Computed values

We ran r²SCAN+rVV10 on neutral Se on the Te site (Se(Te)) (site 2 of 4) in monoclinic ordered Sn0.2Ge0.8Se0.2Te0.8 (Cm, No. 8) (30-atom supercell, elemental reference states) (remark: doubtful: it includes the strain energy of another functional's geometry) and found that its formation energy is -0.07 eV.
When NaSc3HgSb4 (P-43m) is calculated with PBE, the ΔH_f is -0.30 eV/atom.
We ran r²SCAN on orthorhombic AlIn2AsSb2 (Imm2, No. 44) (-4.5% biaxial strain in the (001) plane, {001} in the parent tetragonal cell) and found that its calculated energy gap between occupied and unoccupied states is 0.175 eV.
When a 2D sheet of niobium diselenide is calculated with WC (remark: doubtful), the D(E) averaged from about 0.4 eV below to about 0.4 eV above E_F is 0.703 states/eV per atom.
When orthorhombic Cd3SeTe2 (Imm2, No. 44) is calculated with PET-MAD-S 1.6 (machine-learned potential), the ΔH_f is -0.64 eV/atom.
When YRe2SiC (Cmcm) is calculated with PBEsol, the unit cell dimension a is 3.920 Å, the b is 10.82 Å, the cell length c is 7.230 Å, the ρ_calc is 10.86 g/cm^3, the mean NN distance is 2.196 Å and the mean nearest-neighbour (NN) distance of carbon for a coordination number of 2 is 1.940 Å.
When a neutral Te-site vacancy (V(Te)) in trigonal WNbS3Te (P3m1, No. 156) (biaxially strained by +0.8% in the (0001) plane (ordered-cell indices), supercell of 24 atoms) is calculated with rev-vdW-DF2, the mean outward NN displacement Δr around the defect is -0.085 Å and the maximum change in position of a host atom is 0.110 Å.
When α-tin monoselenide is calculated with rev-vdW-DF2, the V/N is 27.4 Å³ per atom. Experimentally, SnSe (Fm-3m) has a volume of 27.27 Å³/atom (diffraction).
We ran PBE on monoclinic MoW2Si6 (C2/m, No. 12) and found that its unit cell dimension a is 8.513 Å, its b is 3.227 Å, its cell length c is 9.684 Å, its ρ_calc is 8.528 g/cm^3, its mean NN distance is 2.612 Å and its β (conventional cell) is 112.3 degrees.
We ran PBE on orthorhombic ZrHfS3O (Amm2, No. 38) and found that its ρ_calc is 5.329 g/cm^3, its mean NN distance is 2.328 Å, its unit cell dimension a is 3.567 Å, its b is 8.700 Å, its cell length c is 7.670 Å and its mean nearest-neighbour (NN) distance of oxygen for a coordination number of 3 is 2.128 Å.
We ran LDA on hexagonal GaYMg(10-10) (P-62m, No. 189) (18.5 Å thick) and found that its D(E) averaged from about 0.2 eV below to about 0.2 eV above E_F is 0.521 states/eV per atom.
When tetragonal zinc selenide (I-4m2, No. 119) is calculated with PBE, the V/N is 23.6 Å³ per atom. Experiment gives ZnSe (F-43m) a volume of 22.55 Å³/atom (diffraction).